DFT results

PET-MAD-S 1.6 (machine-learned potential) gives Ta2HfMoP4 [P3m1] (remark: without LO-TO splitting) a highest-frequency Γ mode without LO–TO splitting of 403 cm^-1.

GGA-PBEsol gives Nb3Ru4Ir [I4/mmm, No. 139] (remark: without LO-TO splitting) a highest-frequency Γ mode without LO–TO splitting of 249 cm^-1.

HISS gives HfTiSi [P4/nmm, No. 129] (uniaxial strain ∥ [110]: +2.4%, transverse dimensions constant) (remark: without LO-TO splitting) a highest-frequency Γ mode without LO–TO splitting of 367 cm^-1.

GGA-PBEsol gives Sc2HfIr2 [P-3m1] (+0.75% uniaxial strain along [11-20]) (remark: without LO-TO splitting) a highest-frequency Γ mode without LO–TO splitting of 257 cm^-1.

MACE-MPA-0 (machine-learned potential) gives LaY3Fe4C4 [I4mm, No. 107] (remark: without LO-TO splitting) a highest-frequency Γ mode without LO–TO splitting of 431 cm^-1.

r²SCAN predicts that L12 PtNi3 (ε_biax = +1.5% in the (001) plane) (remark: without LO-TO splitting) has a highest-frequency Γ mode without LO–TO splitting of 249 cm^-1.

vdW-DF-cx gives B2 RhAl [Pm-3m, No. 221] (remark: without LO-TO splitting) a highest-frequency Γ mode without LO–TO splitting of 285 cm^-1.

PET-OMAD-S+D3(BJ) (machine-learned potential) predicts that β-HgS [F-43m, No. 216] (ε_biax = +2% in the (001) plane) (remark: without LO-TO splitting) has a highest-frequency Γ mode without LO–TO splitting of 187 cm^-1. When HgS (F-43m) is measured, the highest zone-centre phonon is 177 cm⁻¹ (film, optical spectra).

HSE06 gives AgCu2 [P63/mmc, No. 194] (remark: without LO-TO splitting) a highest-frequency Γ mode without LO–TO splitting of 215 cm^-1.

r²SCAN predicts that SiSn [P-6m2] (remark: without LO-TO splitting) has a highest-frequency Γ mode without LO–TO splitting of 442 cm^-1.

r²SCAN predicts that stannite Ag2ZnGeS4 (remark: without LO-TO splitting) has a highest-frequency Γ mode without LO–TO splitting of 375 cm^-1.

r²SCAN predicts that Ba2Zn2SiPb [P-6m2, No. 187] (shear strain of +0.75% between the [1-100] and [11-20] directions) (remark: without LO-TO splitting) has a highest-frequency Γ mode without LO–TO splitting of 218 cm^-1.

r²SCAN+rVV10 gives 2H-MoTe2 [P63/mmc, No. 194] (remark: without LO-TO splitting) a highest-frequency Γ mode without LO–TO splitting of 293 cm^-1. In experiments on it, the highest zone-centre phonon is 290 cm⁻¹ (micro-Raman).

MACE-MPA-0 (machine-learned potential) predicts that MgAc2O4 [I4/mmm] (remark: without LO-TO splitting) has a highest-frequency Γ mode without LO–TO splitting of 621 cm^-1.

r²SCAN gives monoclinic AlNbO4 (remark: without LO-TO splitting) a highest-frequency Γ mode without LO–TO splitting of 935 cm^-1.

GGA-PBEsol predicts that Sr6S5 [C2/m, No. 12] (remark: without LO-TO splitting) has a highest-frequency Γ mode without LO–TO splitting of 229 cm^-1.